Calculated properties

According to GGA-PBEsol, GaSb3As4 (R3m) (on the lattice of GaAl3As4) has a DOS within ~0.2 eV of E_F of 0.368 states/eV per atom. At the Tersoff (force field) level, SiGe (P-3m1) (remark: without LO-TO splitting) shows a highest phonon wavenumber at q = 0 (without LO–TO splitting) of 503 cm⁻¹. Measurements on Si0.5Ge0.5 (diamond-type random alloy, Fd-3m) find a highest zone-centre phonon of 490 cm⁻¹ (film, 300 K, Raman scattering). At the GGA-PBEsol level, Ni7AuIn4 (P-6m2, No. 187) (pressure: 8 GPa) shows a lattice parameter a of 4.263 angstrom, a c lattice constant of 10.34 angstrom, a crystal density of 10.89 g/cm³, a mean distance to the closest neighbouring atom of 2.481 angstrom, a distance from nickel to the closest atom in its first coordination shell of 2.461 angstrom and a maximum first-shell bond length around nickel of 2.824 angstrom. At the GGA-PBE level, BaPbSn2O6 (Amm2, No. 38) (+1.6% (001) biaxial strain) shows an E_strain of 5.710 meV/atom and a mean in-plane stress (negative in compression) of 3.999 GPa. According to PET-OMat-S (machine-learned potential), w-indium mononitride (+0.75% (10-10) biaxial strain) has an average volume per atom of 16.2 Å3/atom. Measurements on unstrained InN (P63mc) find a volume of 15.39 Å³/atom (diffraction). According to PBEsol+D3, orthorhombic SiSe2 (Ibam) (+1.5% biaxial strain in the (001) plane, other dimensions held) (remark: doubtful: it relaxed to a cell whose proportions differ from the given one's by over 8%) has a lowest optical phonon frequency at Γ (imaginary shown as negative) of 56.72 cm⁻¹. According to GGA-PBEsol, Ga4NPAs2 (R3m) has a formation energy per atom of -0.18 eV atom⁻¹. According to LDA+U, NaCuTaNbO6 (R3) has an electron effective mass m* of 0.81 m₀.